First-principles data

hybrid DFT (HSE06) gives Ru$_2$TiHf (#225) (+1.2% biaxial strain in the (001) plane) a volume of 15.9 Å³ per atom. DFT-PBEsol gives CaSrNI (#164) (-1.5% biaxial strain in the (0001) plane) a volume of 23.4 Å³ per atom. DFT (r2SCAN) predicts that W$_2$Ti$_2$CN (#44) has a volume of 12.3 Å³ per atom. SevenNet-0 (machine-learned potential) gives CdCaSr$_4$O$_6$ (#12) a volume of 16.3 Å³ per atom. DFT (r2SCAN) gives CuInSb$_2$ (#65) a volume of 25.1 Å³ per atom. r2SCAN+SOC predicts that Ga$_4$V$_2$Ti (#139) has a volume of 14.7 Å³ per atom. DFT-PBEsol gives TiSnHf$_2$O$_8$ (#35) a volume of 11.9 Å³ per atom. r2SCAN+rVV10 gives InV$_2$ (#139) (+3% uniaxial strain along [001]) a volume of 15.9 Å³ per atom. hybrid DFT (HSE06) predicts that HfLiRbF$_6$ (#149) has a volume of 17.4 Å³ per atom. DFT-PBEsol gives RbAuC2 (P4/mmm) (-4.5% uniaxial strain along [001]) a volume of 24.6 Å³ per atom. hybrid DFT (HSE06) gives CaBaPF (#129) a volume of 26.0 Å³ per atom. optB86b-vdW predicts that GaHg$_2$Ca$_3$ (#123) has a volume of 25.4 Å³ per atom. DFT (LDA) predicts that Pt$_3$Hf$_2$Sc (#123) has a volume of 17.2 Å³ per atom. DFT-PBEsol predicts that PdNiCo$_4$Sc$_6$ (#139) has a volume of 15.1 Å³ per atom. SCAN predicts that Al$_2$Cu$_2$Pd$_2$TiNb (#115) has a volume of 14.3 Å³ per atom. Tersoff (force field) gives GaN (#160) (-1.6% biaxial strain in the (0001) plane) a volume of 11.1 Å³ per atom. In experiments on unstrained GaN (P63mc), the volume is 11.52 Å³/atom (diffraction).